{"formula": "pseudobrookite magnesium dititanate", "case": "biaxial ε∥ = +1%, (001) plane", "xc": "GFN1-xTB (tight binding)", "volume [Å³/atom]": 10.1, "experiment": "unstrained MgTi2O5 (Cmcm): volume 11.37 Å³/atom (diffraction)"}
{"formula": "ordered W0.75Mo0.25", "sg": "P2/m, no. 10", "case": "biaxial ε∥ = -2.4%, (100) plane", "xc": "EAM (force field)", "volume [Å³/atom]": 15.4}
{"formula": "IrPdSi", "sg": "Amm2, no. 38", "xc": "PET-OMat-S (machine-learned potential)", "volume [Å³/atom]": 14.5}
{"formula": "NbHfAs4", "sg": "Cm, no. 8", "xc": "GGA-PBEsol", "volume [Å³/atom]": 18.4}
{"formula": "ordered Sc0.25In0.25Ga0.5N", "sg": "Pm, no. 6", "case": "uniaxially strained by +4.5% along [100]", "xc": "GGA-PBE", "volume [Å³/atom]": 13.7}
{"formula": "VNiSi4", "sg": "R-3m", "xc": "GGA-PBE", "volume [Å³/atom]": 14.3}
{"formula": "HgMg5S6", "sg": "P3m1, no. 156", "xc": "PET-OMat-S (machine-learned potential)", "volume [Å³/atom]": 23.7}
{"formula": "SnPb", "sg": "Pm-3m, no. 221", "xc": "DFT-LDA", "volume [Å³/atom]": 27.8}
{"formula": "La2Mn3AuSi4", "sg": "P-4m2", "xc": "PET-OMat-S (machine-learned potential)", "volume [Å³/atom]": 17.8}
{"formula": "ordered Sn0.5Ge0.25Si0.25", "sg": "P3m1, no. 156", "case": "at a pressure of 3 GPa", "xc": "RPBE", "volume [Å³/atom]": 28.2}
{"formula": "Bi2Cd3S2Cl8", "sg": "C2/m, no. 12", "xc": "PBE+D3(BJ)", "volume [Å³/atom]": 26.1}
{"formula": "Mo3Fe5", "sg": "Im-3m, no. 229", "case": "biaxial ε∥ = +2.4%, (111) plane", "xc": "SevenNet-l3i5 (machine-learned potential)", "volume [Å³/atom]": 13.0}